PmTb4N5 [I4/m] | r2SCAN | average volume per atom 15 Å^3/atom
CaPd3Cu2 [P6/mmm] | r2SCAN | average volume per atom 17 Å^3/atom
Mg2Ag9Al4 [P-3m1] | r2SCAN | average volume per atom 17 Å^3/atom
GaPaSnO6 [P-31c] | r2SCAN | average volume per atom 12 Å^3/atom
BaCu6Ge2S8 [Pbcm] | r2SCAN | average volume per atom 19 Å^3/atom
HfTi4Ir5 [P4/mmm] | r2SCAN | average volume per atom 15 Å^3/atom
K3Sn(HF2)F6 [C2/c] | r2SCAN | average volume per atom 16 Å^3/atom [observed: volume 16.17 Å³/atom (diffraction)]
Na3LiTi2Si4O14·2H2O [C2/c] | r2SCAN | average volume per atom 11 Å^3/atom
AlTaS4 [P2/m] | r²SCAN+rVV10 | average volume per atom 20 Å^3/atom
CsAuI2 [C2/m] | r²SCAN+rVV10 | average volume per atom 42 Å^3/atom
Ba6NiPd2Au [R3] | r2SCAN | average volume per atom 40 Å^3/atom
CoAsO4 [Imma] | r²SCAN+U | average volume per atom 10 Å^3/atom
YbAl2Se4 [Cccm] | r2SCAN | average volume per atom 25 Å^3/atom
Mn3FeIr12 [P4/mmm] | r2SCAN | average volume per atom 14 Å^3/atom
Ba2Cu3AuSb4 [P-4m2] | r2SCAN | average volume per atom 24 Å^3/atom
LaY2Sb [Cmcm] | r²SCAN+rVV10 | average volume per atom 32 Å^3/atom